Simulation summary

rhombohedral PtNi2Sn4 [R-3m, no. 166], (10-11)-oriented surface, 10.7 Å film
functional: PBEsol
workfunction: 4.43 eV

W2Ga2Al7, (010)-oriented film, about 12 Å thick (on the ordered crystal's own axes), with In for the outermost Ga
functional: HSE06
calculated band gap: 0.00 eV

triclinic YPSe4 [P-1, no. 2]
functional: r2SCAN+D3(BJ)-ATM
volume per atom: 27.2 Å^3/atom

rhombohedral Y6BiO12 [R-3, no. 148], S replacing O (3-fold site), 8.33% S
functional: PBEsol
density of electronic states g(E) within roughly 0.4 eV on either side of the Fermi level: 0.318 states/eV per atom

monoclinic KMnF3 [P21/m, no. 11]
functional: PBEsol
remark: not the ground state
maximum site-projected spin moment: 4.349 μB
expt.: KMnF3 (Pnma): ordered moment 4.8 μB (for Mn, 10 K, neutron powder diffraction)

rhombohedral Na2TcI6 [R-3, no. 148]
functional: rVV10
C33: 30.85 GPa
C44: 9.74 GPa
Voigt-Reuss-Hill Poisson ratio ν_VRH: 0.323

trigonal InSnO3 [P-31m, no. 162]
functional: BLYP
volume per atom: 18.8 Å^3/atom

rhombohedral Ca3RuO6 [R-3, no. 148]
functional: HISS
calculated largest gap near EF: 1.065 eV
calculated E_LUMO − E_HOMO: 0.052 eV
maximum site-projected spin moment: 1.803 μB

hexagonal V4SnC2Se [P-6m2, no. 187], (11-20)-oriented surface, 7.7 Å film
functional: SevenNet-l3i5 (machine-learned potential)
E_surf: 1.76 J/m^2

L10 PdCd, neutral missing Cd atom, 32-atom cell
functional: TPSS
density of electronic states g(E) within roughly 0.4 eV on either side of the Fermi level: 0.267 states/eV per atom

tetragonal Ta3VW4 [P4/mmm, no. 123]
functional: PBEsol
lowest optical phonon frequency at Γ (imaginary shown as negative): 49.31 cm^-1

cubic FeAl2 [Fd-3m, no. 227], neutral missing Al atom (12-fold site), 24-atom cell, Al-rich
functional: HSE06
remark: doubtful: it includes the strain energy of another functional's geometry
defect formation energy: 2.91 eV